Calculated properties

Formula  Symmetry  Case  Functional  Remark  Result  expt.
TaMoCN  P3m1  (11-20) surface, 4.4 Å film  PET-OMat-S (machine-learned potential)  -  surface energy 2.4 J/m2  -
KCrSb2S7  C2  -  PBEsol0  -  highest spin magnetic moment among all atomic sites 2.950 μ_B  -
cubic double perovskite Ba2CaMoO6  -  -  DFT (PBE)  doubtful  harmonic mean of the directional hole effective masses 1.879 mₑ  -
β-gold monoselenide  C2/m  -  PBE+D3(BJ)  -  a 7.824 Å; length of lattice vector b 3.744 Å; c 6.466 Å  a = 8.355, b = 3.663, c = 6.262 Å (X-ray diffraction, on the paper's own axes)
(10-10) ZnAl2 surface  P-3m1  film 12.1 angstroms in thickness  r2SCAN+D4  -  average DOS within approximately ±0.2 eV of the Fermi level 0.325 states/eV per atom  -
H5As3O10 (triarsenic acid)  P-1  2D form, layer count 2  PBEsol+D3(BJ)  -  electron effective mass m* 0.68 mₑ  -
C2Si  P3m1  (11-20) surface, 4.4 Å film  non-SCC DFTB (tight binding)  -  surface energy 2.3 J/m2  -
ordered Zr0.5Ti0.5GeSi  C2  -  MACE-MPA-0 (machine-learned potential)  -  frequency of the lowest Γ-point optical mode (negative values denote imaginary frequencies) 110.8 1/cm  -
(101) YB2C2 surface  P4/mbm  film 5.8 angstroms in thickness  DFT (PBEsol)  -  average nearest-neighbor distance 1.683 Å; film thickness (nucleus to nucleus) 4.895 Å; shortest interatomic distance 1.496 Å  -
(10-10) Ta2NbC3 surface  P-3m1  film 5.4 angstroms in thickness  DFT (PBEsol)  -  average nearest-neighbor distance 2.039 Å; film thickness (nucleus to nucleus) 4.285 Å; shortest interatomic distance 2.008 Å  -
BaSeO3 (barium selenite)  P21/m  (010) facet, film 11.3 angstroms in thickness  DFT (PBEsol)  -  E_vac − E_CBM 2.7 eV  -
cubic titanium(II) hydride  -  -  DFT-LDA  doubtful: it includes the strain energy of another functional's geometry  formation enthalpy -0.7 eV/atom  formation enthalpy = -140 kJ/mol